Simulation summary

Q: What does PBEsol give for zinc-blende ZnTe (remark: doubtful)?
A: The static dielectric constant ε$_{0}$ is 11.5.
Experiment gives it a static permittivity of 10.1 (300 K).

Task: estimate the PBE result for 8H-ZnS (+3% [0001] uniaxial strain).
Answer: static dielectric constant ε$_{0}$ 9.6
Experimentally, ZnS (sphalerite, F-43m) has a static permittivity of 8.32 (single crystal, clamped (constant strain)).

Task: estimate the PBE+D3(BJ) result for monoclinic MoWTe$_{4}$ [Cm] (pressure: 2 GPa) (remark: doubtful).
Answer: static dielectric constant ε$_{0}$ 19.8

Q: What does PBEsol give for trigonal VGaRb$_{4}$F$_{12}$ [P$\bar{3}$m1] (+1.5% [0001] uniaxial strain) (remark: doubtful)?
A: The static dielectric constant ε$_{0}$ is 7.0.

Task: estimate the PBEsol result for cubic NaH [Fm$\bar{3}$m] (-2.25% biaxial strain parallel to (001)).
Answer: static dielectric constant ε$_{0}$ 9.3

Q: What does r²SCAN+D4 give for wurtzite AlN (+3% biaxial strain in (0001), no Poisson relaxation)?
A: The static dielectric constant ε$_{0}$ is 8.8.
Measurements on unstrained AlN (P63mc) find a static permittivity of 8.9.

Task: estimate the PBEsol result for GaP [R-3m] (-0.5% biaxial strain in the (11-20) plane) (remark: doubtful).
Answer: static dielectric constant ε$_{0}$ 13.7
Experimentally, unstrained GaP (zincblende, F-43m) has a static permittivity of 11.1 (298 K).

Task: estimate the PBEsol result for cubic SnS$_{2}$ [Fd$\bar{3}$m] (+2% [110] uniaxial strain) (remark: doubtful).
Answer: static dielectric constant ε$_{0}$ 13.8
In the lab, unstrained SnS2 (P-3m1) shows a static permittivity of 17.8 (in the basal plane, infrared reflectivity).

Task: estimate the PBEsol result for monoclinic B$_{4}$As$_{3}$Sb [Cm] (-3% biaxial strain parallel to (001)) (remark: doubtful).
Answer: static dielectric constant ε$_{0}$ 10.5

Task: estimate the PBEsol result for cubic MgO [Fm$\bar{3}$m] (+2.4% biaxial strain parallel to (001)).
Answer: static dielectric constant ε$_{0}$ 12.3
When unstrained MgO (Fm-3m) is measured, the static permittivity is 9.65 (298 K, dielectric measurement).

Task: estimate the PBE+D3(BJ) result for tetragonal BiOBr [P4/nmm] (in the BiOCl lattice).
Answer: static dielectric constant ε$_{0}$ 30.3

Task: estimate the PBEsol result for cubic KCsSe [F$\bar{4}$3m].
Answer: static dielectric constant ε$_{0}$ 6.9

Q: What does PBEsol give for trigonal Ga$_{2}$InScO$_{6}$ [P$\bar{3}$m1] (-2% biaxial strain parallel to (10$\bar{1}$0))?
A: The static dielectric constant ε$_{0}$ is 18.0.

Q: What does PBEsol give for orthorhombic GeSiO$_{4}$ [Cmmm] (+2% biaxial strain in (100), no Poisson relaxation)?
A: The static dielectric constant ε$_{0}$ is 14.4.

Task: estimate the PBEsol result for hexagonal HfSiC$_{2}$ [P6$_{3}$mc] (remark: doubtful).
Answer: static dielectric constant ε$_{0}$ 16.8

Q: What does LDA give for cubic Sn$_{3}$SiC$_{4}$ [P$\bar{4}$3m] (+0.8% biaxial strain parallel to (001))?
A: The static dielectric constant ε$_{0}$ is 13.0.